N4 Nb3 Ru1 (P3m1, no. 156), under biaxial strain of +1.5% in the (0001) plane
functional: PBEsol
perpendicular strain ε⊥ along the (0001) normal: -1.636 %

spinel Y2CdS4 (Fd-3m, no. 227), +1% biaxial (001) strain at constant perpendicular cell length
functional: LDA
hole effective mass (harmonic mean over directions): 0.464 m_e
E_strain: 2.397 meV per atom
average of the two in-plane principal stresses (tension taken as positive): 1.579 GPa

Pt3 Sc2 Si2 (Pbam, no. 55), under biaxial strain of +0.75% in the (010) plane
functional: PBE
a: 6.463 Å
unit-cell parameter b: 8.697 Å
c: 4.098 Å
theoretical density: 10.54 g/cm³
average distance from each atom to its closest neighbor: 2.545 Å
shortest center-to-vertex distance in the Pt coordination polyhedron: 2.413 Å
experiment: Pt3 Sc2 Si2 (Pbam): a = 6.349, b = 8.68, c = 4.032 Å (298 K, diffraction, on the paper's own axes)

B5 Er2 Mn5 Ta3 (Pmmn, no. 59)
functional: PBE
formation energy: -0.39 eV per atom

AlB5N4P2 (P3m1)
functional: rev-vdW-DF2
formation energy: -0.12 eV per atom

SrHfO3 (P4/mbm)
functional: MACE-MPA-0 (machine-learned potential)
V/N: 14.0 Å³ per atom

ordered PbS0.5Se0.5 (P4/nmm, no. 129)
functional: SevenNet-l3i5 (machine-learned potential)
formation energy: -0.55 eV per atom

zinc silicon nitride (P-6m2, no. 187)
functional: SevenNet-0 (machine-learned potential)
remark: without LO-TO splitting
ω_max(Γ): 612 cm-1

Nb1 O8 Ti1 V2 (Pm, no. 6), +2% biaxial (010) strain at constant perpendicular cell length
functional: PBEsol
magnetic moment: 0.25 μB/atom

Co1 Ge3 Pt3 Si1 (Pm, no. 6)
functional: AM05
calculated VBM–CBM gap: 0.00 eV

wurtzite Si0.5Ge0.5
functional: GFN1-xTB (tight binding)
shear modulus (VRH average): 37.59 GPa
E_Hill: 96.75 GPa
relative energy vs. the P-3m1 polymorph: 11.78 meV per atom

SnSi3Ge4 (R3m)
functional: r2SCAN+rVV10
V/N: 23.0 Å³ per atom

Mo1 Te4 Ti1 (C2/m, no. 12), -2% uniaxial deformation along [010]
functional: rev-vdW-DF2
longest Ti bond length in the first coordination shell: 2.784 Å
mean ε_trans: 0.531 %

Ag2 Au2 Sb1 Sn1 (Pmm2, no. 25)
functional: MACE-MPA-0 (machine-learned potential)
V/N: 23.6 Å³ per atom

manganese diiodide (C2/m, no. 12)
functional: rev-vdW-DF2
V/N: 32.7 Å³ per atom

Se1 Si1 Sr3 (P3m1, no. 156)
functional: PET-OMat-S (machine-learned potential)
V/N: 35.5 Å³ per atom